Computed values

At the LDA level, a (100) film of Ta4Rh5 (about 8 Å thick ({110} on the underlying cubic axes), with Ru for the outermost Rh) shows a calculated band gap of 0.00 eV. At the mBEEF level, substitutional Fe on the vanadium site in TiVPt6 [P4/mmm] (1 in every 4 substituted) shows a density of states within about 0.4 eV of the Fermi level of 0.661 states/eV per atom, a spin polarisation near the Fermi level of 21.00 %, a net spin moment of the cell of 9.729 μB and a largest spin moment on one atom of 3.612 μB. At the r2SCAN level, a neutral Cl vacancy (site 3 of 3) in Y4AlCl5 [P-1] (calculated in a cell of 30 atoms) shows a density of states within about 0.4 eV of the Fermi level of 0.409 states/eV per atom. At the rVV10 level, SrTl2O2 [R-3m] shows a bulk modulus of 40 GPa. According to r2SCAN, the (100) face of IrAu2Zn5 [I4/mmm] (film 6.0 angstroms in thickness) has a density of states within about 0.2 eV of the Fermi level of 0.270 states/eV per atom. At the PBEsol level, the (10-10) face of Sr2Ag6Sn [P-3m1] (film 10.3 angstroms in thickness) shows a work function of 2.93 eV. At the PBEsol level, the (100) face of Cs2IrCl4Br2 [I4/mmm] (film 3.7 angstroms in thickness) shows a surface energy of 0.13 J/m2. At the r2SCAN level, the (11-20) face of Mg2Ti4CN [P-3m1] (film 7.6 angstroms in thickness) shows a mean distance to the nearest neighbour of 2.270 Å, a distance between the film's outermost nuclei of 6.171 Å and a shortest distance between two atoms of 1.918 Å. According to PBEsol, Ce2Si7 [Cmmm] has a density of states within about 0.4 eV of the Fermi level of 1.006 states/eV per atom. According to MACE-MPA-0 (machine-learned potential), substitutional Ge on the Al site in Sr3Pt4Al4 [I-42m] (1 in every 12 substituted) has a substitution energy of 0.27 eV. According to PBEsol, Ca2Zn3In [Cm] has a density of states within about 0.4 eV of the Fermi level of 0.483 states/eV per atom. According to HSE06, Sr6Y3CdAg5 [Pmc21] (middle pair) (remark: doubtful: it includes the strain energy of another functional's geometry) has an interaction energy of the pair (negative for attraction) of -0.031 eV. According to r2SCAN+D3(BJ)-ATM, neutral Ge on the Nb site in ScGeNbO6 [P4_2nm] (calculated in a cell of 36 atoms) (remark: doubtful: the moment doesn't fit the electron count, so bands are partly filled on this k-mesh) has a net spin moment of the cell of 0.795 μB and a largest spin moment on one atom of 0.146 μB. According to MS0, W [Pm-3n] has a density of states within about 0.4 eV of the Fermi level of 0.416 states/eV per atom. According to GAM, the (11-20) face of SrMgZn2Ge2 [P-3m1] (film 8.6 angstroms in thickness) (remark: doubtful) has a work function of 3.08 eV. According to LAK, Ta3Sn [Pm-3n] (remark: doubtful: the average over energy may be far from the value at the Fermi level itself, and can even change the other way) has a density of states within about 0.4 eV of the Fermi level of 0.922 states/eV per atom. According to r2SCAN, TaRuRhGe [I-4m2] has a formation energy of -0.48 eV/atom. Measurements on LiTaO3 (R3c) find a = 5.153, c = 13.767 Å (powder XRD). At the HSE06 level, ferroelectric LiTaO3 shows a lattice constant a of 5.139 Å and a lattice constant c of 13.78 Å. According to r2SCAN, Al2TeSe4 [I4/m] has a calculated widest gap near the Fermi level of 1.705 eV and a calculated gap between filled and empty levels of 1.705 eV. According to r2SCAN+SOC, Au3In4Sn2 [I-4m2] (remark: doubtful) has a density of states within about 0.4 eV of the Fermi level of 0.343 states/eV per atom. According to PET-OMAD-S (machine-learned potential), a two-dimensional structure of NbMo2Se4Te2 [Cm] (1 ML) (remark: doubtful: it includes the strain energy of another functional's geometry) has a formation energy of -0.61 eV/atom. At the r2SCAN level, substitutional Br on the S site in tolovkite (IrSbS) (1 in every 8 substituted) (remark: doubtful: the moment doesn't fit the electron count, so bands are partly filled on this k-mesh) shows a net spin moment of the cell of 0.775 μB and a largest spin moment on one atom of 0.088 μB. At the r2SCAN level, Cs2ReFBr5 [I4mm] (remark: not the ground state) shows a largest spin moment on one atom of 1.618 μB. At the PET-OMat-S (machine-learned potential) level, Pt2Pd2Ni5 [C2/m] shows a bulk modulus of 196 GPa.